Computed values

Within HSE12s, a 2D slab of Mo3S3SeTe2 (space group Cm, No. 8) (2-layer stack) (remark: doubtful) is found to have an ionization energy of 4.28 eV. Within optB86b-vdW, the (100) surface of YNi4Sb2 (space group P42/mnm) (3.7 Å film) is found to have a DOS near EF (about ±0.2 eV) of 1.366 states/eV per atom. W incorporated on the Ni sublattice (site 1 of 2) in BaNi4O8 (space group R-3m, No. 166) (25% W doping) was studied in DFT-PBEsol, where its DOS near EF (about ±0.4 eV) equals 0.344 states/eV per atom, its spin polarization around the Fermi energy equals 70.80 %, its total magnetic moment per cell equals 4 μB and its largest local spin magnetic moment μ_spin equals 0.957 μB. Within DFT-r2SCAN, a neutral Si interstitial in Co3Al3Si (space group R-3m) (28-atom cell) is found to have a largest displacement magnitude among host-lattice atoms of 2.285 angstrom. Within DFT-r2SCAN, a neutral Hf monovacancy (site 3 of 3) in Hf6C5 (space group R-3m, No. 166) (carbon-rich, 33 atoms/cell) is found to have an E_f of 3.16 eV. Within DFT-PBEsol, Ta4VN5 (space group P-6m2, No. 187) is found to have a DOS near EF (about ±0.4 eV) of 0.109 states/eV per atom. Ge incorporated on the Ta sublattice in β-Li3TaO4 (1 of 4 replaced) was studied in SevenNet-0 (machine-learned potential), where its substitution energy E_sub equals 6.10 eV. Within DFT-PBEsol, the (100) surface of CsSbF4 (space group C2) (7.5 Å film) is found to have an ionization energy of 6.69 eV. Within DFT-r2SCAN, In incorporated on the Si sublattice (site 3 of 5) in Ta3Si5C8 (space group Pm, No. 6) (1 of 10 replaced) is found to have a DOS near EF (about ±0.4 eV) of 0.330 states/eV per atom. The (100) surface plane of Sr2Sc2Bi2S (space group I4/mmm, No. 139) (thickness t = 9.7 Å) was studied in HISS, where its calculated band-gap energy equals 0.00 eV. CoNi3Mn4 (space group Im-3m, No. 229) was studied in AM05 (remark: doubtful: it includes the strain energy of another functional's geometry), where its enthalpy of formation equals 0.08 eV atom⁻¹. Within r²SCAN+SOC, As incorporated on the Ge sublattice (next to 1 C) in ordered Ge2.5Si4.5C (space group Pmm2, No. 25) (1 of 20 replaced) (remark: doubtful: it includes the strain energy of another functional's geometry) is found to have a substitution energy E_sub of 0.58 eV. Within DFT (LDA), Nb incorporated on the Ge sublattice in alpha-GeS (1 of 16 replaced) (remark: doubtful: the moment doesn't fit the electron count, so bands are partly filled on this k-mesh) is found to have a calculated maximum gap around the Fermi energy of 0.354 eV and a calculated energy gap between occupied and unoccupied states of 0.000 eV. When undoped GeS (Pnma) is measured, the band gap is 1.77 eV (298 K). A neutral Sn-on-Pd antisite in PdCuSn (space group I4/mmm) (30-atom cell, from the pure elements) was studied in DFT-PBEsol, where its E_f equals 1.32 eV. Within PET-OMat-S (machine-learned potential), a neutral Cr monovacancy in CrCu7 (space group Fm-3m, No. 225) (copper-rich, 32 atoms/cell) is found to have an E_f of 1.10 eV. B substituting for Ge (site 1 of 9) in Ge9Si5 (space group Imm2) (1 in 18) was studied in DFT-HSE06, where its calculated maximum gap around the Fermi energy equals 0.733 eV and its calculated energy gap between occupied and unoccupied states equals 0.000 eV. The (010) surface plane of IrAg2Zn8 (space group Immm, No. 71) (thickness t = 10.1 Å) was studied in DFT-HSE06 (remark: doubtful: it includes the strain energy of another functional's geometry), where its surface energy σ equals 1.02 J/m2. The (10-11) surface of Cu7In6 (space group R-3m) (4.4 Å film) was studied in DFT-PBEsol, where its DOS near EF (about ±0.2 eV) equals 0.476 states/eV per atom. The (100) surface plane of ordered Mg0.2Cd0.4Hg0.4Se (space group I-4m2, No. 119) (thickness t = 6.5 Å) was studied in DFT-PBEsol, where its calculated lowest direct band-gap energy E_dir equals 1.073 eV. NiTa2O6 (space group P42/mnm, No. 136) was studied in DFT-r2SCAN, where its volume equals 11.3 Å3/atom. As measured, it has a volume of 11.33 Å³/atom (diffraction). A film, in (100) orientation, of ScAlGe (slab thickness of about 8 Å, indexed in the ordered cell, Al atoms nearest the surface replaced with Tl) was studied in DFT-HSE06, where its DOS near EF (about ±0.2 eV) equals 0.374 states/eV per atom. Within DFT-r2SCAN, Sc3Te (space group Cmcm, No. 63) is found to have a Debye temperature ΘD from the average sound velocity of 332.7 K. A 2D slab of BiSb5Se6Te3 (space group Cm, No. 8) (2-layer stack) was studied in rMS-RPBEl, where its E_vac − E_CBM equals 4.57 eV. Within DFT-HSE06, the (10-10) surface of MgLaCu (space group P-62m) (13.2 Å film) is found to have a work function of 2.85 eV. The (110) surface plane of beta-Ni2P2O7 (thickness t = 9.9 Å) was studied in DFT-PBEsol (remark: not the ground state), where its E_vac − E_CBM equals 5.95 eV. Within rVV10, ThSe2Cl2 (space group C2/m, No. 12) is found to have a calculated lowest direct band-gap energy E_dir of 0.831 eV. NbMoCr2C2 (space group P4mm, No. 99) was studied in r²SCAN+rVV10, where its volume equals 11.2 Å3/atom. Ga incorporated on the Zn sublattice (site 1 of 2) in La5Zn3 (space group P4/mmm, No. 123) (1 of 12 replaced) was studied in DFT-r2SCAN (remark: doubtful), where its substitution energy E_sub equals -0.56 eV. Within DFT-HSE06, a neutral Cs vacancy in CsRbC2 (space group Pnma) (32-atom cell, from the pure elements) (remark: doubtful: it includes the strain energy of another functional's geometry) is found to have an E_f of 3.29 eV. Within DFT-r2SCAN, Be incorporated on the Si sublattice in FeSi-type CoSi (25% Be doping) is found to have a total magnetic moment per cell of 2.057 μB and a largest local spin magnetic moment μ_spin of 0.649 μB. Within DFT-r2SCAN, Pd incorporated on the Y sublattice in Y2C3N6 (space group P-1, No. 2) (1 of 6 replaced) is found to have a substitution energy E_sub of 9.26 eV. VRh3 (space group P63/mmc, No. 194) was studied in DFT-r2SCAN, where its volume equals 13.4 Å3/atom. Experiment gives VRh3 (Pm-3m) a volume of 13.55 Å³/atom (diffraction).